Calculated properties

Q: What does DFT-r2SCAN give for HfWCSi (R3m, #160) (+0.8% isotropic strain within the (0001) plane)?
A: The lattice constant a is 3.270 Å, the lattice constant c is 18.59 Å, the density is 11.65 g/cm³, the mean distance to the nearest neighbour is 2.296 Å, the shortest distance from W to its first shell of neighbours is 2.170 Å and the longest distance from W to its first shell of neighbours is 2.170 Å.

Q: What does DFT-PBE give for GaAlAsBi (Pmm2, #25) (uniaxial strain ∥ [001]: -1%)?
A: The lattice constant a is 4.307 Å, the lattice constant b is 4.320 Å, the lattice constant c is 6.047 Å, the density is 5.618 g/cm³, the mean distance to the nearest neighbour is 2.590 Å and the shortest distance from As to its first shell of neighbours is 2.537 Å.

Task: estimate the PBE+D3(BJ) result for aurivilliusite (Hg2OI) (uniaxial strain ∥ [100]: +0.8%).
Answer: lattice constant a 18.06 Å, lattice constant b 7.005 Å, lattice constant c 6.642 Å, density 8.777 g/cm³, mean distance to the nearest neighbour 2.386 Å and shortest distance from O to its first shell of neighbours 2.138 Å
In experiments on Hg2OI (C2/c), a = 17.603, b = 6.981, c = 6.701 Å (crystal structure determination, on the paper's own axes).

Task: estimate the PBE+U result for Ba2EuBr6 (P42/mnm, #136).
Answer: lattice constant a 7.373 Å and lattice constant c 14.70 Å